Computed values

Formula	Symmetry	System	Functional	Remark	Net moment [μB per atom]	experiment
cubic MnAl	Pm3̄m, #221	(111)-plane biaxial strain: +1%	DFT-LDA	-	0.90	-
tetragonal Zr₃FeZn₂	P4/mmm, #123	-	r2SCAN+rVV10	-	0.07	-
orthorhombic CoCu	Amm2, #38	-	OFR2	-	0.82	-
tetragonal MgTaCo₂	P4/mmm, #123	(001) plane strained biaxially by +1.6%, remaining dimensions unchanged	r2SCAN meta-GGA	-	0.35	-
D022 VPt₃	-	(100)-plane biaxial strain: +3%	DFT (PBEsol)	-	0.13	unstrained VPt3 (I4/mmm): saturation moment per atom 0.025 μB (4.2 K, high-field magnetization to 150 kOe)
tetragonal Zr₂VC₂N	I4/mmm, #139	in the unit cell of Zr₂TaC₂N	r2SCAN meta-GGA	-	0.25	-
orthorhombic Ti₂Al	Cmcm, #63	in the unit cell of V₂Al	DFT (PBEsol)	-	0.10	-
spinel Ni₂GeO₄	-	(001)-plane biaxial strain: +1%	HSE06 hybrid DFT	-	0.57	-
orthorhombic Pd₈NiPt	Cmmm, #65	-	DFT (PBEsol)	doubtful	0.26	-
orthorhombic Ni₃Au₃Pd₂	C222, #21	-	r2SCAN+rVV10	-	0.36	-
Cu3Au-type CrPt₃	-	-	MS2	-	0.68	saturation moment per atom 0.545 μB (Cu3Au type, 0 K, ordered state)
orthorhombic Ca₂VO₃	Immm, #71	+1.6% uniaxial strain parallel to [010]	DFT (PBEsol)	-	0.00	-